First-principles data

NiU3O10 (P-1) was studied in HSE06 hybrid DFT, where its optical permittivity ε_opt equals 4.40, its optical index n equals 2.10, its birefringence equals 0.149, its electronic zero-frequency reflectivity R(0) equals 0.125 and its clamped-ion polarisability equals 25.6 Å³ per formula unit.
CdCl2-type NiI2 was studied in HSE06 hybrid DFT, where its optical permittivity ε_opt equals 5.53, its optical index n equals 2.35, its birefringence equals 0.326, its electronic zero-frequency reflectivity R(0) equals 0.163 and its clamped-ion polarisability equals 12.9 Å³ per formula unit.
Ba2TaO5 (Pnma) was studied in HSE06 hybrid DFT, where its optical permittivity ε_opt equals 4.50, its optical index n equals 2.12, its birefringence equals 0.390, its electronic zero-frequency reflectivity R(0) equals 0.129 and its clamped-ion polarisability equals 16.5 Å³ per formula unit.
K2LiBO3 (C2) was studied in HSE06 hybrid DFT, where its optical permittivity ε_opt equals 2.41, its optical index n equals 1.55, its birefringence equals 0.048, its electronic zero-frequency reflectivity R(0) equals 0.047 and its clamped-ion polarisability equals 7.22 Å³ per formula unit.
Within HSE06 hybrid DFT, LaTeF (P-6m2) is found to have an optical permittivity ε_opt of 6.64, an optical index n of 2.58, a birefringence of 0.133, an electronic zero-frequency reflectivity R(0) of 0.194 and a clamped-ion polarisability of 11.4 Å³ per formula unit.
Ca2AlTaO6 (I4/m) was studied in r2SCAN meta-GGA (remark: has imaginary modes), where its optical permittivity ε_opt equals 4.01, its optical index n equals 2.00, its birefringence equals 0.029, its electronic zero-frequency reflectivity R(0) equals 0.111, its clamped-ion polarisability equals 13.3 Å³ per formula unit and its highest longitudinal-optic (LO) polar mode frequency equals 827 cm⁻¹.
Experimentally, ZnP2 (P41212) has a refractive index of 3.115 (single crystal, at 632.8 nm, along c, 293 K). β-ZnP2 was studied in r2SCAN meta-GGA, where its optical permittivity ε_opt equals 9.07, its ionic permittivity equals 1.07, its optical index n equals 3.01, its birefringence equals 0.227, its electronic zero-frequency reflectivity R(0) equals 0.251 and its clamped-ion polarisability equals 10.2 Å³ per formula unit.
Within r2SCAN meta-GGA, IrAsP (P21/c) is found to have an optical permittivity ε_opt of 16.4, an ionic permittivity of 5.63, an optical index n of 4.05, a birefringence of 0.223, an electronic zero-frequency reflectivity R(0) of 0.365 and a clamped-ion polarisability of 9.87 Å³ per formula unit.
Within HSE06 hybrid DFT, K2UGeO6 (P42/m) is found to have an optical permittivity ε_opt of 3.04, an optical index n of 1.74, a birefringence of 0.012, an electronic zero-frequency reflectivity R(0) of 0.074 and a clamped-ion polarisability of 15.7 Å³ per formula unit.
In the lab, Ba5(PO4)3Cl (P63/m) shows a refractive index of 1.699 (at 589 nm, along c). Within HSE06 hybrid DFT, barium chlorapatite (Ba5(PO4)3Cl) is found to have an optical permittivity ε_opt of 2.86, an optical index n of 1.69, a birefringence of 0.000, an electronic zero-frequency reflectivity R(0) of 0.066 and a clamped-ion polarisability of 32.2 Å³ per formula unit.
Within HSE06 hybrid DFT, Lu2MgS4 (Fd-3m) is found to have an optical permittivity ε_opt of 4.82, an optical index n of 2.19, a birefringence of 0.000, an electronic zero-frequency reflectivity R(0) of 0.140 and a clamped-ion polarisability of 21.9 Å³ per formula unit.
Within HSE06 hybrid DFT, Hf3SnO8 (P2) is found to have an optical permittivity ε_opt of 4.08, an optical index n of 2.02, a birefringence of 0.062, an electronic zero-frequency reflectivity R(0) of 0.114 and a clamped-ion polarisability of 17.6 Å³ per formula unit.
Sr2VN3 (C2/c) was studied in r2SCAN meta-GGA, where its optical permittivity ε_opt equals 6.10, its ionic permittivity equals 12.1, its optical index n equals 2.47, its birefringence equals 0.194, its electronic zero-frequency reflectivity R(0) equals 0.180 and its clamped-ion polarisability equals 14.5 Å³ per formula unit.
Within r2SCAN meta-GGA, Ba2CaWO6 (I4/m) is found to have an optical permittivity ε_opt of 4.18, an ionic permittivity of 21.8, an optical index n of 2.04, a birefringence of 0.009, an electronic zero-frequency reflectivity R(0) of 0.118 and a clamped-ion polarisability of 18.2 Å³ per formula unit.
Al2Se5 (C2/m) was studied in HSE06 hybrid DFT, where its optical permittivity ε_opt equals 7.89, its optical index n equals 2.81, its birefringence equals 1.265, its electronic zero-frequency reflectivity R(0) equals 0.226 and its clamped-ion polarisability equals 29.1 Å³ per formula unit.
In experiments on TiNb2O7 (alloy, C2/m), the refractive index is 2.37 (at 589 nm, spectroscopic ellipsometry). TiNb2O7 (Cm) was studied in r2SCAN meta-GGA (remark: has imaginary modes), where its optical permittivity ε_opt equals 5.14, its optical index n equals 2.27, its birefringence equals 0.112, its electronic zero-frequency reflectivity R(0) equals 0.150, its clamped-ion polarisability equals 18.6 Å³ per formula unit and its highest longitudinal-optic (LO) polar mode frequency equals 1038 cm⁻¹.
Li2Ti3O7 (P21/m) was studied in HSE06 hybrid DFT, where its optical permittivity ε_opt equals 4.20, its optical index n equals 2.05, its birefringence equals 0.222, its electronic zero-frequency reflectivity R(0) equals 0.118 and its clamped-ion polarisability equals 16.1 Å³ per formula unit.
Within HSE06 hybrid DFT, InGaN2 (Pmc21) is found to have an optical permittivity ε_opt of 5.97, an optical index n of 2.44, a birefringence of 0.038, an electronic zero-frequency reflectivity R(0) of 0.176 and a clamped-ion polarisability of 7.94 Å³ per formula unit.
CsLiF2 (C2/c) was studied in r2SCAN meta-GGA, where its optical permittivity ε_opt equals 2.21, its ionic permittivity equals 5.71, its optical index n equals 1.49, its birefringence equals 0.005, its electronic zero-frequency reflectivity R(0) equals 0.038 and its clamped-ion polarisability equals 4.85 Å³ per formula unit.
Ba(SCN)2 (C2/c) was studied in HSE06 hybrid DFT, where its optical permittivity ε_opt equals 3.07, its optical index n equals 1.75, its birefringence equals 0.285, its electronic zero-frequency reflectivity R(0) equals 0.075 and its clamped-ion polarisability equals 14.9 Å³ per formula unit.
Within HSE06 hybrid DFT, Ba4P2O (I4/mmm) is found to have an optical permittivity ε_opt of 6.89, an optical index n of 2.63, a birefringence of 0.073, an electronic zero-frequency reflectivity R(0) of 0.201 and a clamped-ion polarisability of 34.7 Å³ per formula unit.
Within r²SCAN+U and HSE06, Mn3B7O13F (R3c) is found to have an optical permittivity ε_opt of 2.77, an ionic permittivity of 3.98, an optical index n of 1.66, a birefringence of 0.040, an electronic zero-frequency reflectivity R(0) of 0.062 and a clamped-ion polarisability of 20.3 Å³ per formula unit.
NdZnSbO (P4/nmm) was studied in r2SCAN meta-GGA, where its optical permittivity ε_opt equals 10.4, its ionic permittivity equals 13.4, its optical index n equals 3.22, its birefringence equals 0.497, its electronic zero-frequency reflectivity R(0) equals 0.276 and its clamped-ion polarisability equals 15.0 Å³ per formula unit.
Within r2SCAN meta-GGA, La4Ti3O12 (P-1) (remark: has imaginary modes) is found to have an optical permittivity ε_opt of 5.31, an optical index n of 2.30, a birefringence of 0.101, an electronic zero-frequency reflectivity R(0) of 0.156, a clamped-ion polarisability of 34.8 Å³ per formula unit and a highest longitudinal-optic (LO) polar mode frequency of 735 cm⁻¹.